CoAl [P213, no. 198] (ε_biax = +3% in the (111) plane) was studied in PBE, where its electronic DOS in a window of about ±0.2 eV centered on the Fermi energy equals 0.855 states/eV per atom.
Within PBE, Nb2W5 [C2/m, no. 12] (ε_biax = -0.5% in the (010) plane) is found to have an electronic DOS in a window of about ±0.2 eV centered on the Fermi energy of 0.422 states/eV per atom, an E(ε) − E(0) of 1.131 meV atom⁻¹ and a mean in-plane stress (negative in compression) of -2.229 GPa.
Within PBE, cubic Laves phase LaNi2 is found to have an electronic DOS in a window of about ±0.2 eV centered on the Fermi energy of 0.601 states/eV per atom.
Within PBE, TiCoNiSi3 [R3m] (-2% biaxial strain in the (0001) plane) is found to have an electronic DOS in a window of about ±0.2 eV centered on the Fermi energy of 0.424 states/eV per atom, an E(ε) − E(0) of 9.117 meV atom⁻¹ and a mean in-plane stress (negative in compression) of -5.344 GPa.
PdPtGeSi [Pm, no. 6] (keeping the CoPtGeSi lattice) was studied in PBE, where its electronic DOS in a window of about ±0.2 eV centered on the Fermi energy equals 0.234 states/eV per atom.
Within LDA, Ni3Si5P [P3m1, no. 156] is found to have an electronic DOS in a window of about ±0.2 eV centered on the Fermi energy of 0.312 states/eV per atom.
Within PBEsol, ordered Hf0.5Zr0.5WMo [Imm2, no. 44] (under an applied pressure of 6 GPa) is found to have an electronic DOS in a window of about ±0.2 eV centered on the Fermi energy of 0.472 states/eV per atom.
TiTaO4 [I-4m2, no. 119] (uniaxial strain ε = +1% along [100]) was studied in PBE, where its electronic DOS in a window of about ±0.2 eV centered on the Fermi energy equals 0.648 states/eV per atom, its electron spin polarization in an energy window around EF equals 87.74 %, its highest spin magnetic moment among all atomic sites equals 0.657 μB, its E(ε) − E(0) equals -0.237 meV atom⁻¹ and its uniaxial stress (tension positive) equals 0.730 GPa.
Fe2Ni [Fm-3m, no. 225] was studied in LDA, where its electronic DOS in a window of about ±0.2 eV centered on the Fermi energy equals 1.201 states/eV per atom, its mean Fermi speed equals 2.147 10⁵ m/s, its electron spin polarization in an energy window around EF equals -70.01 % and its highest spin magnetic moment among all atomic sites equals 2.625 μB.
Al5N3P2 [R-3m] was studied in PBE, where its electronic DOS in a window of about ±0.2 eV centered on the Fermi energy equals 0.195 states/eV per atom.
Within r²SCAN+rVV10, Nb2V2CN3 [Imm2] is found to have an electronic DOS in a window of about ±0.2 eV centered on the Fermi energy of 0.492 states/eV per atom.
Zr2NbN3 [P-3m1] (-2% biaxial strain in the (0001) plane) was studied in PBEsol, where its electronic DOS in a window of about ±0.2 eV centered on the Fermi energy equals 0.370 states/eV per atom and its mean in-plane stress (negative in compression) equals -9.211 GPa.
LaPt [Cmcm] was studied in PW91, where its electronic DOS in a window of about ±0.2 eV centered on the Fermi energy equals 0.727 states/eV per atom and its mean Fermi speed equals 5.483 10⁵ m/s.
Within PBE, Ga2CO [P3m1, no. 156] is found to have an electronic DOS in a window of about ±0.2 eV centered on the Fermi energy of 0.128 states/eV per atom.
Experimentally, NbN (hexagonal epsilon-NbN, P63/mmc) has a Poisson's ratio of 0.272 (ceramic, 300 K, ultrasonic interferometry) and a longitudinal speed of sound of 8.77 km/s (ceramic, 300 K, ultrasonic interferometry). Experimentally, NbN (phase not stated) has a shear modulus of 156 GPa (isotropic average). Experimentally, NbN (ε, hexagonal, P63/mmc) has a Young's modulus of 480 GPa. delta′-NbN was studied in PBE, where its electronic DOS in a window of about ±0.2 eV centered on the Fermi energy equals 0.317 states/eV per atom, its G_VRH equals 181.4 GPa, its Hill-averaged Young's modulus equals 454.6 GPa, its energy per atom referenced to the I41md structure equals 125.0 meV atom⁻¹, its ν_VRH equals 0.253 and its polycrystalline longitudinal sound velocity equals 8.210 km s⁻¹.
Within optB88-vdW, AuGaTe2 [P3m1, no. 156] (ε_biax = +1% in the (0001) plane) is found to have an electronic DOS in a window of about ±0.2 eV centered on the Fermi energy of 0.327 states/eV per atom, an E(ε) − E(0) of 1.649 meV atom⁻¹ and a mean in-plane stress (negative in compression) of 0.835 GPa.
Within TPSS, GePb4 [R-3m, no. 166] is found to have an electronic DOS in a window of about ±0.2 eV centered on the Fermi energy of 0.282 states/eV per atom.
Within PBE, WCrGe2Si2 [Amm2, no. 38] (ε_biax = +2% in the (001) plane) (remark: doubtful) is found to have an electronic DOS in a window of about ±0.2 eV centered on the Fermi energy of 0.175 states/eV per atom.
CrMnB8 [C2/m, no. 12] was studied in LDA, where its electronic DOS in a window of about ±0.2 eV centered on the Fermi energy equals 0.195 states/eV per atom, its electron spin polarization in an energy window around EF equals 32.19 % and its highest spin magnetic moment among all atomic sites equals 0.535 μB.
Zr3CN [R-3, no. 148] (ε_biax = -3% in the (0001) plane, all other strains zero) was studied in PBEsol, where its electronic DOS in a window of about ±0.2 eV centered on the Fermi energy equals 0.681 states/eV per atom, its E(ε) − E(0) equals 41.54 meV atom⁻¹ and its mean in-plane stress (negative in compression) equals -16.09 GPa.
B2 ZrRh was studied in LDA, where its electronic DOS in a window of about ±0.2 eV centered on the Fermi energy equals 0.963 states/eV per atom and its mean Fermi speed equals 5.434 10⁵ m/s.
Within LAK, PbCdSiTe4 [R3m] is found to have an electronic DOS in a window of about ±0.2 eV centered on the Fermi energy of 0.471 states/eV per atom.
Sr2RuTiO6 [P4/mmm, no. 123] was studied in PBE, where its electronic DOS in a window of about ±0.2 eV centered on the Fermi energy equals 0.351 states/eV per atom and its electron spin polarization in an energy window around EF equals 21.77 %.
hexagonal NiSe [P63/mmc] (+2% biaxial strain in the (0001) plane, other dimensions held) was studied in PBEsol, where its electronic DOS in a window of about ±0.2 eV centered on the Fermi energy equals 0.689 states/eV per atom, its E(ε) − E(0) equals 10.70 meV atom⁻¹ and its mean in-plane stress (negative in compression) equals 5.729 GPa.